Calculated properties

[HSE06] tetragonal SrMgZnGa₂ (I4̄m2), at 3 gigapascals: lowest optical phonon at the zone centre (negative if imaginary) = 98.93 cm⁻¹
[HSE06] orthorhombic Ta₃Nb₃Cd₃Ag (Amm2): calculated band gap = 0.00 eV
[LAK] cubic Ag₂LaCu (F4̄3m): volume = 23.3 Å³/atom
[r2SCAN+D3(BJ)] trigonal ZrPtSSe₃ (P3m1), +2.25% equibiaxial strain in (0001): lowest optical phonon at the zone centre (negative if imaginary) = 27.45 cm⁻¹
[HSE06] rutile SnO₂ (P4₂/mnm), +1.2% equibiaxial strain in (110): calculated smallest direct gap = 2.603 eV; vs observed: unstrained SnO2 (P42/mnm): band gap = 3.59 eV
[LDA] rhombohedral GeSn₉ (R3m), +3% equibiaxial strain in (0001): volume = 33.3 Å³/atom
[LDA] rhombohedral HgGa₂Se₂ (R3̄m): volume = 25.0 Å³/atom
[PBEsol] Mg2NbCu3 (P4/mmm): resistivity times mean free path, ρλ (in the basal plane) = 8.020 10⁻¹⁶ Ω m², resistivity times mean free path, ρλ (along c) = 29.24 10⁻¹⁶ Ω m², Poisson's ratio (Hill average) = 0.308, longitudinal speed of sound in a polycrystal = 5.070 km/s, transverse speed of sound in a polycrystal = 2.670 km/s, elastic Debye temperature = 362.3 K
[r2SCAN] orthorhombic LaGeN₂F (Cmcm), -2.4% strain along the [100] axis, no transverse cell relaxation (remark: without LO-TO splitting): highest zone-center phonon frequency = 984 cm-1
[HLE17] monoclinic N₂S₃O (Cc): calculated band gap = 2.24 eV
[vdW-DF2] cubic Nb₃W₅ (Im3̄m): density of states within about 0.2 eV of the Fermi level = 0.504 states/eV per atom
[LDA (VWN)] orthorhombic HfAuNiCu (Pmmm): density of states within about 0.2 eV of the Fermi level = 1.043 states/eV per atom, mean Fermi velocity = 2.726 10⁵ m/s
[PET-OMat-S (machine-learned potential)] rhombohedral TlBiTe₂ (R3m): lowest optical phonon at the zone centre (negative if imaginary) = 30.05 cm⁻¹
[HSE06] cubic Rb₂AuCl (Fm3̄m): volume = 34.8 Å³/atom
[HSE06] antifluorite K2O (Fm-3m): calculated smallest direct gap = 3.650 eV
[PBEsol] tetragonal MgZnO₂ (P4/mmm), at 5 gigapascals: volume = 9.3 Å³/atom
[vdW-DF3-opt1] Ru2AuAl3 (Cmmm): density of states within about 0.2 eV of the Fermi level = 0.212 states/eV per atom
[PBEsol] tetragonal HfCo₃Al₂ (P4/mmm) (remark: without LO-TO splitting): highest zone-center phonon frequency = 384 cm-1
[r2SCAN] zinc-blende GaAs, shear strain of +2.25% between the [001] and [110] directions: energy relative to the unstrained cell = 2.169 meV/atom, shear stress = 1.358 GPa
[r2SCAN] tetragonal MnFeZn₄ (P4/mmm) (remark: doubtful): volume = 13.6 Å³/atom
[SevenNet-0 (machine-learned potential)] hexagonal MgMoN₂ (P6₃/mmc): formation energy = -0.83 eV/atom
[PBEsol] V5Ge (Cmmm) (remark: without LO-TO splitting): highest zone-center phonon frequency = 328 cm-1
[PET-MAD-S 1.6 (machine-learned potential)] SnCdS2 (P3m1): volume = 25.8 Å³/atom
[r2SCAN] MgAgAs-type ScAuSn, uniaxial [001] strain of -1%: volume = 22.5 Å³/atom; vs observed: unstrained ScAuSn (F-43m): volume = 22.04 Å³/atom (diffraction)
[PBEsol] hexagonal NbAu₂ (P6/mmm): resistivity times mean free path, ρλ (in the basal plane) = 27.92 10⁻¹⁶ Ω m², resistivity times mean free path, ρλ (along c) = 8.842 10⁻¹⁶ Ω m²
[r2SCAN] tetragonal Li₂TlGaTe₄ (I4̄), uniaxial [001] strain of +1%: static dielectric constant = 11.6
[vdW-DF] orthorhombic ZrRu₃O₈ (Immm), fixed TiRu₃O₈ cell: density of states within about 0.4 eV of the Fermi level = 0.603 states/eV per atom
[r2SCAN] tetragonal Nb₂FePtSn₂ (I4̄2d), +3% equibiaxial strain in (100): calculated band gap = 0.66 eV
[PBEsol] tetragonal Ca₄CuZn (P4/mmm), fixed Ca₄AuZn cell: resistivity from phonons at 300 K (in the basal plane) = 22.16 μΩ cm, resistivity from phonons at 300 K (along c) = 17.88 μΩ cm, electron-phonon coupling constant λ = 0.291, electrons' mean free path at 300 K = 8.156 nm
[PBEsol] tetragonal GaAl₄P₅ (I4̄m2): transverse speed of sound in a polycrystal = 4.168 km/s, elastic Debye temperature = 505.3 K
[r2SCAN] orthorhombic La₂Pd₃ (Immm) (remark: without LO-TO splitting): highest zone-center phonon frequency = 188 cm-1
[PBEsol] tetragonal Nb₅Mo₃ (P4/mmm), +1% equibiaxial strain in (100): lowest optical phonon at the zone centre (negative if imaginary) = 53.41 cm⁻¹